Compound  Space group  System  Theory  Remark  Result  experimental value
trigonal Ga1 In5 N6  P3m1  -  PET-OMat-S (machine-learned potential)  -  E_form -0.02 eV/atom  -
orthorhombic Mn2 Ni4 Pd1 Pt1  Pmmm  -  DFT-PBEsol  -  calculated E_g 0.00 eV  -
rocksalt barium monotelluride  Fm-3m  uniaxial strain ε = +2.4% along [001]  PET-OMat-S (machine-learned potential)  -  E_strained − E_unstrained 4.476 meV per atom; σ_uniaxial (tensile > 0) 1.274 GPa  -
tetragonal Nb4 Ru5 Ti1  P4/mmm  -  WC  -  density of states N(E) averaged over approximately E_F ± 0.2 eV 1.048 states/eV per atom  -
trigonal Ag2 Au3 Pt4 Sn3  P-3m1  at 3 gigapascals  PET-OMAD-S (machine-learned potential)  -  V/N 17.0 A^3/atom  -
wurtzite gallium monophosphide  -  -  hybrid DFT (HSE06)  -  calculated E_g^dir 2.100 eV  GaP (P63mc): band gap 2.19 eV (nanostructure, film, 10 K, photoluminescence excitation)
Sr2HfZrO6  Pmm2  at 6 GPa  optB88-vdW  doubtful  electron band mass 0.50 m_0  -
orthorhombic Mg3 O4 Zn1  Cmmm  biaxially strained by +1.2% in the (001) plane  AM05  -  V/N 9.8 A^3/atom  -
1T-PtSe2  P-3m1  -  optB88-vdW  doubtful: it relaxed to a cell whose proportions differ from the given one's by over 8%  V/N 21.8 A^3/atom  volume 20.18 Å³/atom (diffraction)
HgSiN2  P3m1  +1.2% biaxial strain in the (11-20) plane  MACE-MPA-0 (machine-learned potential)  -  V/N 12.7 A^3/atom  -
antifluorite dipotassium telluride  -  -  DFT-PBE  without LO-TO splitting  top zone-centre optical mode 106 cm^-1  -
4H-copper  P6_3/mmc  uniaxial strain ε = +0.5% along [11-20]  DFT (LDA)  -  mean transverse strain ε_trans -0.180 %  -
rhombohedral Ge2 Sb1 Sc1 Te5  R3m  -  rev-vdW-DF2  without LO-TO splitting  top zone-centre optical mode 226 cm^-1  -
tetragonal Ga1 S1 Se1 Tl1  P4/mmm  -  DFT-PBE  without LO-TO splitting  top zone-centre optical mode 179 cm^-1  -
CdHgSSe  R3m  -3% biaxial strain in the (0001) plane  DFT-PBEsol  -  E_strained − E_unstrained 14.41 meV per atom; average in-plane stress (tensile positive) -2.781 GPa  -
tetragonal O6 Pb2 Sn1 Ti1  P4/mmm  -  SevenNet-0 (machine-learned potential)  -  E_form -1.86 eV/atom  -
monoclinic S1 Se1 Zr1  P2/m  -  PBE+D3(BJ)  -  average distance from the Zr site to its 6 nearest neighbors 2.622 Å  -
tetragonal N6 Nb2 Ti3 Zr1  P4/mmm  uniaxial [100] strain of +4.5%, laterally clamped  DFT (r2SCAN)  -  density of states N(E) averaged over approximately E_F ± 0.4 eV 0.468 states/eV per atom; E_strained − E_unstrained 30.77 meV per atom; σ_uniaxial (tensile > 0) 20.25 GPa  -
monoclinic C1 N2 Ti2 V1  C2/m  biaxially strained by -0.5% in the (100) plane  DFT-PBEsol  -  V/N 9.1 A^3/atom  -
monoclinic In1 N4 Sc3  C2/m  uniaxial strain ε = +1.5% along [001]  DFT-PBE  -  directional harmonic mean hole mass ⟨1/m_h*⟩⁻¹ 0.485 m_0; E_strained − E_unstrained 2.771 meV per atom; σ_uniaxial (tensile > 0) 4.978 GPa  -
monoclinic Al1 As6 Ga5  Cm  -  GFN1-xTB (tight binding)  -  elastic Debye temperature θ_D 283.6 K  -
rhombohedral Hg1 Pb1 S2  R3m  -  rev-vdW-DF2  -  directional harmonic mean hole mass ⟨1/m_h*⟩⁻¹ 0.880 m_0; G_H 8.89 GPa; polycrystalline Young's modulus (Hill) 24.79 GPa; C11 48.92 GPa; C12 30.74 GPa  -
trigonal magnesium germanium nitride  P3m1  uniaxial strain ε = +3% along [0001]  DFT (LDA)  -  V/N 11.9 A^3/atom  -
orthorhombic O5 Ru1 W1  Amm2  -  CHGNet 0.3.0 (machine-learned potential)  -  B_0 170 GPa  -